{"formula": "trigonal ordered In0.5Ga0.5As0.5Sb0.5", "sg": "P3m1", "case": "-1.2% equibiaxial strain in (0001)", "xc": "DFT-PBE", "DOS near EF (about ±0.2 eV) [states/eV per atom]": 0.125, "total energy per atom referenced to zero strain [meV atom⁻¹]": 2.655, "average in-plane stress (tensile positive) [GPa]": -1.148}
{"formula": "rhombohedral titanium aluminide", "sg": "R-3m", "xc": "DFT-PBEsol", "DOS near EF (about ±0.2 eV) [states/eV per atom]": 1.113, "⟨vF⟩ [10⁵ m/s]": 2.778}
{"formula": "Sr2FeTaO6", "sg": "P4/mmm", "xc": "SCAN", "DOS near EF (about ±0.2 eV) [states/eV per atom]": 0.145, "spin polarization near EF [%]": -66.91, "maximum spin magnetic moment on a single atom [Bohr magnetons]": 3.999}
{"formula": "1T-TaSe2", "sg": "P-3m1", "case": "-3% biaxial strain in the (0001) plane, other dimensions held", "xc": "DFT (LDA)", "DOS near EF (about ±0.2 eV) [states/eV per atom]": 0.445, "⟨vF⟩ [10⁵ m/s]": 6.571}
{"formula": "rock-salt SnSb", "sg": "Fm-3m", "xc": "DFT (LDA)", "DOS near EF (about ±0.2 eV) [states/eV per atom]": 0.449, "⟨vF⟩ [10⁵ m/s]": 13.50, "Hill shear modulus [GPa]": 30.57, "E_VRH [GPa]": 78.94, "C11 [GPa]": 148.1, "C12 [GPa]": 20.50}
{"formula": "Si2CGe", "sg": "P3m1", "xc": "DFT-PBE", "DOS near EF (about ±0.2 eV) [states/eV per atom]": 0.174}
{"formula": "tetragonal calcium iridate", "sg": "I4/mcm", "xc": "DFT (LDA)", "DOS near EF (about ±0.2 eV) [states/eV per atom]": 0.489}
{"formula": "hexagonal titanium niobium aluminum carbide (TiNbAlC)", "sg": "P-6m2", "case": "ε = +3% along [0001], all other strain components zero", "xc": "DFT-PBE", "DOS near EF (about ±0.2 eV) [states/eV per atom]": 0.345}
{"formula": "trigonal CHfSnTa", "sg": "P3m1", "xc": "DFT-PBE", "DOS near EF (about ±0.2 eV) [states/eV per atom]": 0.642}
{"formula": "Ti2NbN3", "sg": "P-3m1", "case": "+2.4% biaxial strain in the (0001) plane", "xc": "DFT-PBE", "DOS near EF (about ±0.2 eV) [states/eV per atom]": 0.444}
{"formula": "Hg2SSe", "sg": "Amm2", "case": "on the lattice of Pb2SSe", "xc": "DFT (LDA)", "remark": "doubtful", "DOS near EF (about ±0.2 eV) [states/eV per atom]": 0.267}
{"formula": "hexagonal Mn6IrPd intermetallic", "sg": "P-6m2", "case": "ε = +1.6% along [0001], all other strain components zero", "xc": "DFT-r2SCAN", "DOS near EF (about ±0.2 eV) [states/eV per atom]": 0.785}
{"formula": "hcp Pd", "sg": "P63/mmc", "case": "+1% biaxial strain in the (10-10) plane", "xc": "DFT-PBE", "DOS near EF (about ±0.2 eV) [states/eV per atom]": 2.382, "⟨vF⟩ [10⁵ m/s]": 2.418, "total energy per atom referenced to zero strain [meV atom⁻¹]": 1.298, "average in-plane stress (tensile positive) [GPa]": 1.810}
{"formula": "tetragonal CGe2SnZr2", "sg": "I-4m2", "case": "-1.5% equibiaxial strain in (001)", "xc": "DFT-PBEsol", "DOS near EF (about ±0.2 eV) [states/eV per atom]": 0.437, "average in-plane stress (tensile positive) [GPa]": -0.882}
{"formula": "Heusler Ni2MnSn", "sg": "Fm-3m", "xc": "DFT (LDA)", "DOS near EF (about ±0.2 eV) [states/eV per atom]": 0.703, "⟨vF⟩ [10⁵ m/s]": 4.035, "spin polarization near EF [%]": -30.40, "maximum spin magnetic moment on a single atom [Bohr magnetons]": 3.195}
{"formula": "hexagonal CoCu intermetallic", "sg": "P-6m2", "case": "ε_biax = +2.25% in the (10-10) plane, all other strains zero", "xc": "LDA (VWN)", "DOS near EF (about ±0.2 eV) [states/eV per atom]": 1.147, "⟨vF⟩ [10⁵ m/s]": 2.901, "spin polarization near EF [%]": -68.29, "maximum spin magnetic moment on a single atom [Bohr magnetons]": 1.569}
{"formula": "TbAs", "sg": "Fm-3m", "measured": "ordered moment = 7.7 μB (for Tb, at a low temperature, by neutron diffraction)", "xc": "DFT-r2SCAN", "DOS near EF (about ±0.2 eV) [states/eV per atom]": 0.058, "spin polarization near EF [%]": 66.02, "maximum spin magnetic moment on a single atom [Bohr magnetons]": 5.828}
{"formula": "orthorhombic BaIn2Al2 intermetallic", "sg": "Imm2", "case": "+1.2% equibiaxial strain in (001)", "xc": "r2SCAN+D3(BJ)", "DOS near EF (about ±0.2 eV) [states/eV per atom]": 0.257}
{"formula": "MnP-type platinum monogermanide", "case": "strained +2.4% in shear between [001] and [100]", "xc": "DFT-PBE", "DOS near EF (about ±0.2 eV) [states/eV per atom]": 0.255, "total energy per atom referenced to zero strain [meV atom⁻¹]": 2.312, "τ [GPa]": 1.828}
{"formula": "rhombohedral nickel(II) telluride", "sg": "R3m", "xc": "DFT (LDA)", "DOS near EF (about ±0.2 eV) [states/eV per atom]": 0.572}
{"formula": "monoclinic GeHgLi4O4", "sg": "C2/m", "case": "pressure: 6 GPa", "xc": "DFT-PBE", "DOS near EF (about ±0.2 eV) [states/eV per atom]": 0.157}
{"formula": "hexagonal molybdenum phosphide", "sg": "P-6m2", "xc": "PW91", "DOS near EF (about ±0.2 eV) [states/eV per atom]": 0.385, "⟨vF⟩ [10⁵ m/s]": 6.271}
{"formula": "P2Te", "sg": "P4/nmm", "xc": "SCAN", "DOS near EF (about ±0.2 eV) [states/eV per atom]": 0.341}
{"formula": "rhombohedral ordered In0.5Al0.5BAs2", "sg": "R3m", "xc": "DFT (LDA)", "DOS near EF (about ±0.2 eV) [states/eV per atom]": 0.062}
{"formula": "NbMoN2I2", "sg": "P-6m2", "xc": "PBE+D3(BJ)", "DOS near EF (about ±0.2 eV) [states/eV per atom]": 0.697}
{"formula": "monoclinic B3N4Sb", "sg": "Pm", "xc": "vdW-DF-cx", "DOS near EF (about ±0.2 eV) [states/eV per atom]": 0.185}
{"formula": "NiAs-type manganese antimonide", "measured": "ordered moment = 3.3 μB (powder, for Mn, 293 K, form factor extrapolated to H = 0, neutron diffraction)", "xc": "DFT-PBE", "DOS near EF (about ±0.2 eV) [states/eV per atom]": 0.602, "spin polarization near EF [%]": -6.50, "maximum spin magnetic moment on a single atom [Bohr magnetons]": 3.234}
{"formula": "rhombohedral BCMo2", "sg": "R-3m", "xc": "DFT-r2SCAN", "DOS near EF (about ±0.2 eV) [states/eV per atom]": 0.362, "⟨vF⟩ [10⁵ m/s]": 4.209}
{"formula": "monoclinic ordered Zr0.5Ti0.5Se2", "sg": "P2/m", "case": "+1% equibiaxial strain in (100)", "xc": "DFT-r2SCAN", "remark": "doubtful", "DOS near EF (about ±0.2 eV) [states/eV per atom]": 0.111}
{"formula": "niobium metal", "measured": "shear modulus = 37.5 GPa (bcc, polycrystal, 298 K), Young's modulus = 104.9 GPa (bcc, polycrystal, 298 K), C11 = 247.4 GPa (bcc, single crystal, ultrasonic), C12 = 135 GPa (single crystal, 300 K)", "xc": "PW91", "DOS near EF (about ±0.2 eV) [states/eV per atom]": 1.540, "⟨vF⟩ [10⁵ m/s]": 5.517, "Hill shear modulus [GPa]": 23.05, "E_VRH [GPa]": 66.19, "C11 [GPa]": 243.3, "C12 [GPa]": 135.2}
{"formula": "rhombohedral lead titanium selenide (PbTiSe3)", "sg": "R3m", "case": "in the PbTiS3 lattice", "xc": "DFT (LDA)", "DOS near EF (about ±0.2 eV) [states/eV per atom]": 0.326}
{"formula": "Lu2Sc2Si3", "sg": "P-6m2", "case": "at 8 GPa", "xc": "WC", "DOS near EF (about ±0.2 eV) [states/eV per atom]": 0.577}